C3Mo2Nb3Ta in P3m1 was studied in PET-OMat-S (machine-learned potential), where its formation energy equals -0.41 eV/atom.
Within RPBE, GeHfS8Zr2 in Pmm2 (remark: doubtful: it includes the strain energy of another functional's geometry) is found to have a formation energy of -1.12 eV/atom.
Pb3ZrTi2O9 in Cmmm was studied in r2SCAN meta-GGA, where its formation energy equals -2.61 eV/atom.
Within PET-OMat-S (machine-learned potential), cesium magnesium iodide in P63/mmc is found to have a formation energy of -1.40 eV/atom.
BrCl3Mg2 in P3m1 was studied in PBE+D3 (remark: doubtful: it includes the strain energy of another functional's geometry), where its formation energy equals -1.91 eV/atom.
Pt2SSe3 in P-3m1 (P-3m1 order with 25% unlike pairs) was studied in r2SCAN meta-GGA (remark: doubtful: it includes the strain energy of another functional's geometry), where its formation energy equals -0.41 eV/atom.
Within SCAN, Bi5SbSe4Te5 in Cm (remark: doubtful: it includes the strain energy of another functional's geometry) is found to have a formation energy of -0.19 eV/atom.
Within SevenNet-0 (machine-learned potential), Co3Ni5Sn4Ti4 in P-43m is found to have a formation energy of -0.43 eV/atom.
CsNdO2 in I41/amd was studied in r2SCAN meta-GGA (remark: doubtful: it includes the strain energy of another functional's geometry), where its formation energy equals -2.20 eV/atom.
Zn5S4Se in I-4m2 was studied in GGA-PBEsol, where its formation energy equals -0.79 eV/atom.
GeNiPdSi in P21/m was studied in PET-OMat-S (machine-learned potential), where its formation energy equals -0.42 eV/atom.
MoCrO6 in Amm2 was studied in TPSS (remark: doubtful: it includes the strain energy of another functional's geometry), where its formation energy equals -1.61 eV/atom.
Ge2SbScTe5 in P3m1 was studied in rSCAN (remark: doubtful: it includes the strain energy of another functional's geometry), where its formation energy equals -0.42 eV/atom.
Within PET-OMAD-S (machine-learned potential), HfIn3N4 in Pm-3m is found to have a formation energy of -0.28 eV/atom.
Within GGA-PBEsol, PbRuO3 in I4/mcm (remark: doubtful) is found to have a formation energy of -1.05 eV/atom.
O4SbW in I41/a was studied in GGA-PBEsol, where its formation energy equals -1.60 eV/atom.
Within PBE+D3(BJ), Al2NP in P-4m2 is found to have a formation energy of -0.75 eV/atom.
Within MACE-MPA-0 (machine-learned potential), SSe2TeZn4 in Pm is found to have a formation energy of -0.65 eV/atom.
tantalum hemicarbide in P-31m was studied in WC (remark: doubtful: it includes the strain energy of another functional's geometry), where its formation energy equals -0.61 eV/atom. When Ta2C (P-3m1) is measured, the formation enthalpy is -200 kJ/mol (give or take 0.033, derived from data at 1,740 to 1,900 K, at 298 K, from equilibrium pressures of CO).
Within GGA-PBE, Al4C2Si in R3m is found to have a formation energy of 0.18 eV/atom.
B1 lutetium monotelluride was studied in r2SCAN+D4, where its formation energy equals -1.29 eV/atom.
BiCl6CuRb2 in P-3m1 was studied in PET-OMat-S (machine-learned potential), where its formation energy equals -1.41 eV/atom.
Ba3Nb4Pb3S16 in C2/m was studied in GGA-PBE, where its formation energy equals -1.18 eV/atom.
HfMnW in Imma was studied in SevenNet-0 (machine-learned potential), where its formation energy equals -0.25 eV/atom.
Pd3Ag3Sn2 in Pmm2 was studied in MACE-MPA-0 (machine-learned potential), where its formation energy equals -0.25 eV/atom.
Ca5Co2Hg in I4/mcm was studied in GGA-PBE, where its formation energy equals -0.06 eV/atom.
Within GGA-PBE, aluminum phosphide in P-6m2 is found to have a formation energy of -0.15 eV/atom. Experiment gives AlP (zincblende, F-43m) a formation enthalpy of -164.4 kJ/mol (298.15 K).
Within GGA-PBEsol, AlLa2O6Ru in Fm-3m (remark: doubtful) is found to have a formation energy of -2.78 eV/atom.
Within r2SCAN meta-GGA, TiW2Se6 in R-3 (remark: doubtful: it includes the strain energy of another functional's geometry) is found to have a formation energy of -0.64 eV/atom.
manganese(II) chloride in Fm-3m was studied in rev-vdW-DF2 (remark: not the ground state), where its formation energy equals -0.89 eV/atom. Experiment gives MnCl2 (CdI2 type) a formation enthalpy of -481 kJ/mol, or -1.66 eV/atom.
Within MACE-MPA-0 (machine-learned potential), CuMg4O5 in R-3m is found to have a formation energy of -2.35 eV/atom.
MoNi in P2/m was studied in SevenNet-l3i5 (machine-learned potential), where its formation energy equals 0.02 eV/atom.